First-principles data

- trigonal Zn2CdSe3(11-20) surface (space group #156), 6.1 Å slab: DFT-LDA theoretical VBM–CBM gap 1.7 eV
- rhombohedral InAuTe2(11-20) surface (space group #160), 4.5 Å slab: GGA-PBE theoretical VBM–CBM gap 1.4 eV
- rhombohedral zinc silicon nitride (ZnSiN2) (space group #160), (11-20) facet, 9.2 Å slab: HSE06@PBE theoretical VBM–CBM gap 2.5 eV
- corundum-type gallium oxide: HSE06@PBE theoretical VBM–CBM gap 4.4 eV; vs lab value: band gap = 5.1 eV (α, corundum)
- orthorhombic ordered Si0.5Ge0.5 (space group #40): PBE0@PBE theoretical VBM–CBM gap 1.6 eV; vs lab value: Si0.5Ge0.5 (alloy, amorphous): optical gap = 1.43 eV (film, hydrogenated a-Si,Ge:H, about 50 at.% Ge, magnetron sputtered, Tauc plot)
- monoclinic PtHf4S8Se2 (space group #8): HSE06@PBE theoretical VBM–CBM gap 1.5 eV
- orthorhombic tetraindium triselenide (In4Se3) (space group #58), (100) facet, 12.1 Å slab: DFT-LDA theoretical VBM–CBM gap 0.2 eV; vs lab value: bulk In4Se3 (Pnnm): band gap = 0.86 eV (single crystal, (100) face, 15 K, ultraviolet photoemission)
- MoO2, sheet: HSE theoretical VBM–CBM gap 1.6 eV